First-principles data

Br₃Cd in C2, #5 by M06-SX -> theoretical smallest direct gap 3.992 eV
C₈H₂₆Al₂N₄ in P1̄, #2, at 4.5 GPa by G0W0+BSE -> 589 nm refractive index with excitonic contributions included 1.800
AlIn₃P₂Sb₂ in Amm2, #38 by r2SCAN meta-GGA -> lattice parameter a 8.680 Å, unit-cell edge length b 8.670 Å, c lattice constant 12.19 Å, crystallographic density Dx 4.900 g/cm3, average nearest-neighbor distance 2.557 Å
GeMgN₂ in R3̄m, #166, uniaxial ε_[11̄00] = +1%, ε⊥ = 0 by HSE06 hybrid DFT -> theoretical smallest direct gap 4.259 eV, strain energy per atom 1.416 meV/atom, σ (uniaxial, tension positive) 4.800 GPa [experiment: GeMgN2 (Pna21): band gap = 4.28 eV (film, optical transmittance)]
Al₃CuIrPt in Pmm2, #25 by optB88-vdW -> density of states N(E) averaged over approximately EF ± 0.2 eV 0.498 states/eV per atom
Pb2Mg6Se4Te3S in Fmm2, -2% biaxial strain in the (001) plane by DFT (PBEsol) -> cell volume per atom 30.5 A^3/atom
Li2RhGa in F-43m, +2.4% biaxial strain in the (001) plane, other dimensions held by MACE-MPA-0 (machine-learned potential) -> lowest optical phonon frequency at Γ (imaginary shown as negative) 148.1 cm⁻¹
Cu₅Hg in Amm2, #38 by r²SCAN+D4+SOC -> cell volume per atom 12.9 A^3/atom
AlNbO₆Pb₂ in Fm3̄m, #225, uniaxial ε_[110] = +2.4%, ε⊥ = 0 by DFT (PBEsol) -> directional harmonic mean hole mass ⟨1/mh*⟩⁻¹ 0.417 mₑ, strain energy per atom 6.087 meV/atom, σ (uniaxial, tension positive) 7.100 GPa
CrInTe₄ in P2/m, #10, under uniaxial strain of -4.5% in the [010] direction by vdW-DF-cx -> density of states N(E) averaged over approximately EF ± 0.4 eV 0.526 states/eV per atom, largest single-site spin moment (m_max) 2.460 μB
Al₃O in P6₃22, #182 by MS0 -> density of states N(E) averaged over approximately EF ± 0.2 eV 0.277 states/eV per atom
In2B4PSb5 in P3m1, +1.5% biaxial strain in the (0001) plane by HSE06 hybrid DFT -> theoretical energy gap 0.00 eV
LiAgGe2 in P-6m2 by optPBE-vdW -> theoretical energy gap 0.00 eV
Rb2LaReN4 in I-4, on the lattice of K2LaReN4 by TM -> theoretical smallest direct gap 1.985 eV
CrSi in P213, +3% biaxial strain in the (110) plane by DFT (PBEsol) (remark: doubtful: the average over energy may be far from the value at the Fermi level itself, and can even change the other way) -> density of states N(E) averaged over approximately EF ± 0.2 eV 1.126 states/eV per atom
GaO₄Sb in C2/m, #12 by DFT (PBEsol) (remark: doubtful) -> directional harmonic mean hole mass ⟨1/mh*⟩⁻¹ 5.358 mₑ